First-principles data

In the lab, WS2 (R3m) shows an ionisation energy of 5.74 eV (film, 1 layer). When a 2D slab of rhombohedral WS2 (N = 2 layers) is calculated with PBE+D3(BJ) (remark: doubtful), the E_vac − E_VBM is 5.21 eV. We ran PBE+D3(BJ) on a 2D slab of In2SeS (P3m1) (number of layers: 1) and found that its energy of cleavage is 0.30 J m-2. When a sheet of InS is calculated with HSE, the EA is 4.01 eV. When O at the F position in cubic SrF2 (1-in-16 replacement) is calculated with LDA, the M_tot per cell is 1 μB and the max. atomic spin moment m_s is 0.887 μB. When a 2D slab of VSnS4 (P2/m) (N = 2 layers) is calculated with HSE, the net magnetic moment μ is 0.17 Bohr magnetons per atom. We ran GGA-PBEsol on the (0001) face of Li3Ga2 (R-3m) (film thickness 4.6 Å) (remark: doubtful) and found that its E_vac − E_F is 2.73 eV. We ran r²SCAN on P at the S position in CoSbS (P213) (1-in-8 replacement) and found that its a-axis lattice constant is 5.822 Å, its mean dopant-site bond length (CN = 4) is 2.359 Å and its change in cell volume per atom is -0.232 %. In the lab, TiO2 (rutile, P42/mnm) shows an electron affinity of 3.9 eV (approximate). When the (110) surface of rutile TiO2 (P42/mnm) (9.7 Å film) is calculated with PBEsol+U, the EA is 5.46 eV.